Calculated properties

Compound  Symmetry  Case  Functional  Remark  Result  experimental value
PtPbBiO₆  P312, no. 149  -  SevenNet-0 (machine-learned potential)  -  atomic volume 15.2 A^3/atom  -
TaTiMo₂P₄  Amm2, no. 38  -  r2SCAN  -  mass density 7.560 g/cc; average nearest-neighbour interatomic distance 2.469 Å; a 3.255 Å; b-axis lattice constant 6.479 Å; lattice parameter c 11.34 Å; mean distance d_avg of the 6 nearest atoms from the Ti site 2.489 Å  -
Hg₃Se₂Te  P3m1, no. 156  -  r2SCAN  without LO-TO splitting  highest-frequency Γ mode without LO–TO splitting 171 1/cm  -
W2Al2S3O5  P1  -  PET-OMAD-S (machine-learned potential)  -  speed of sound (shear waves, polycrystal) 3.252 km/s; ΘD (elastic) 459.9 K  -
Nb₆Mo₂WPt₃  Immm, no. 71  -  PET-OMat-S (machine-learned potential)  -  B0 208 GPa  -
YGaV2O8  I-4  -  PBEsol  without LO-TO splitting  highest-frequency Γ mode without LO–TO splitting 834 1/cm  -
Fr4Na4TeSe3  I4mm  -  HSE06  -  theoretical energy gap 2.46 eV  -
MoO₂I₂  C2/c, no. 15  -  r²SCAN+rVV10  -  atomic volume 24.7 A^3/atom  -
AgBF4  Cmcm  -  r2SCAN  doubtful  directional harmonic mean hole mass ⟨1/mh*⟩⁻¹ 5.061 m₀  -
CaBi₂SnO₆  R3, no. 146  uniaxial strain ε = -0.5% along [112̄0]  r2SCAN  -  lowest zone-centre optic mode frequency (negative when imaginary) 64.90 1/cm; mean high-frequency relative permittivity 5.037; n_avg (long-wavelength limit, mean over directions) 2.244  -
Hg₂OTe  I4̄2d, no. 122  -  r2SCAN  -  mass density 9.067 g/cc; average nearest-neighbour interatomic distance 2.423 Å; a 5.847 Å; lattice parameter c 11.67 Å; mean distance d_avg of the 2 nearest atoms from the Hg site 2.283 Å  -
ScGaAlN₃  P3m1, no. 156  -  PBEsol  -  atomic volume 9.7 A^3/atom  -
KAsF6  R-3  -3% uniaxial strain along [0001]  r2SCAN  without LO-TO splitting  highest-frequency Γ mode without LO–TO splitting 680 1/cm  unstrained KAsF6 (R-3): highest zone-centre phonon 703 cm⁻¹ (powder, infrared absorption)
1T-TaSe₂  -  uniaxial strain ε = +1.6% along [112̄0]  rVV10  -  lowest zone-centre optic mode frequency (negative when imaginary) 134.5 1/cm  -
NiAuBi₃  P2₁/m, no. 11  -  PBEsol  -  atomic volume 24.0 A^3/atom  -
AlAsO₄  F4̄3m, no. 216  -  r2SCAN  -  lowest zone-centre optic mode frequency (negative when imaginary) -113.1 1/cm  -
SrS₄  P2/m, no. 10  -  MACE-MPA-0 (machine-learned potential)  doubtful  formation energy per atom -0.66 eV atom⁻¹  -
Tl₄BiSb₃  I4/mmm, no. 139  -  LDA  -  N(E) within ~0.2 eV of EF 0.524 states/eV per atom  -
In₄Ga₃Sb₂As₅  R3m, no. 160  -  r2SCAN  -  mass density 5.491 g/cc; average nearest-neighbour interatomic distance 2.552 Å; a 4.284 Å; lattice parameter c 73.44 Å; mean distance d_avg of the 4 nearest atoms from the Sb site 2.685 Å  -
K₆Zn₃O  C2/m, no. 12  -  PBEsol  -  mass density 2.143 g/cc; average nearest-neighbour interatomic distance 2.536 Å; b-axis lattice constant 7.688 Å; lattice parameter c 6.891 Å; lattice parameter β (conventional cell) 91.47 deg; mean first-shell distance ⟨R⟩ for the Zn site 2.441 Å  -
C₃S₂  Cmce, no. 64  at a pressure of 1 GPa  HSE06+D3  -  atomic volume 20.4 A^3/atom  -
K₂PbSnBi₂  P3m1, no. 156  -  PBEsol+D3(BJ)  without LO-TO splitting  highest-frequency Γ mode without LO–TO splitting 155 1/cm  -
LuPt2Al3  P6/mmm  -  PET-OMAD-S (machine-learned potential)  -  atomic volume 16.9 A^3/atom  -
ordered In₀.₆₂₅Al₀.₃₇₅P  R3m, no. 160  -  HSEsol+SOC  -  theoretical energy gap 1.73 eV  -